DFT results

HSE06 predicts that LaRh2Zn4 in I4/mmm (on the lattice of LaRh2Cu4) has a theoretical VBM–CBM gap of 0.00 eV.
PBEsol gives the Sc-Sn compound Sc₂Sn in I4/mmm a theoretical VBM–CBM gap of 0.00 eV.
HSE06 gives the Sr-Zr-Rh-Al compound SrZrRhAl in F4̄3m a theoretical VBM–CBM gap of 0.98 eV.
HSE06+D3(BJ) gives hafnium tin sulfide (Hf₂SnS₆) in C2/m a theoretical VBM–CBM gap of 1.31 eV.
HSE06 gives ordered Hf₀.₈Zr₀.₂ in I4/m (on the lattice of Sc4Zr) a theoretical VBM–CBM gap of 0.00 eV.
LDA gives K2TeBr4I2 in I4/m (on the lattice of Rb2TeBr4I2) a theoretical VBM–CBM gap of 1.65 eV.
PBEsol gives zirconium palladium bismuth arsenide (Zr₃Pd₄Bi₂As₂) in I4̄2m a theoretical VBM–CBM gap of 0.28 eV.
MS0 predicts that ordered Ga₀.₅Al₀.₅P₀.₅Sb₀.₅ in P4̄m2 (at 6 GPa) has a theoretical VBM–CBM gap of 0.81 eV.
HSE06 gives zinc molybdenum nitride (ZnMoN₂) in P6₃mc a theoretical VBM–CBM gap of 0.48 eV.
HSEsol gives mercury bismuth antimonide (HgBiSb) in P3m1 a theoretical VBM–CBM gap of 0.00 eV.
HSE06 predicts that Si₂Ge₃C in Imm2 (+0.5% biaxial strain in the (001) plane) (remark: doubtful) has a theoretical VBM–CBM gap of 0.27 eV.
HSE03 predicts that SnHfV2S8 in P2/m has a theoretical VBM–CBM gap of 0.00 eV.
HSE12 predicts that Mg₃Zn₃S₄Se₂ in P4mm has a theoretical VBM–CBM gap of 1.58 eV.
LDA gives Cd2MgZn3O6 in P1 a theoretical VBM–CBM gap of 0.57 eV.
HSE06 predicts that CuAlSTe in I2₁2₁2₁ has a theoretical VBM–CBM gap of 1.77 eV.
PBEsol predicts that cesium rubidium telluride (CsRbTe) in F4̄3m has a theoretical VBM–CBM gap of 1.85 eV.
WC gives ordered Ti₀.₅Hf₀.₅C in R3̄m a theoretical VBM–CBM gap of 0.00 eV.
r²SCAN+D3(BJ) predicts that ZnSiO₃ in Ibam has a theoretical VBM–CBM gap of 4.04 eV.
LDA predicts that Sc4GeSe2Te in P2/m has a theoretical VBM–CBM gap of 0.00 eV.
LDA (VWN) predicts that the Zr-Au-Zn compound Zr₃AuZn₂ in P4/mmm has a theoretical VBM–CBM gap of 0.00 eV.
HSE06 predicts that Ti3Pd2Zn in P4mm has a theoretical VBM–CBM gap of 0.00 eV.
LDA predicts that platinum sulfide (PtS) in P4₂/mmc (-1.5% uniaxial strain along [100], other dimensions held) has a theoretical VBM–CBM gap of 0.37 eV. Experiment gives unstrained PtS (tetragonal, B17, P42/mmc) an optical gap of 0.8 eV (polycrystal).
DSH+SOC predicts that HfTiRuPtSb₂ in Cc (+0.8% uniaxial strain along [010]) has a theoretical VBM–CBM gap of 1.32 eV.
HSE06 gives LuPO₄ in P4/nbm a theoretical VBM–CBM gap of 6.33 eV. Experiment gives LuPO4 (I41/amd) an optical gap of 8.6 eV (host exciton creation energy).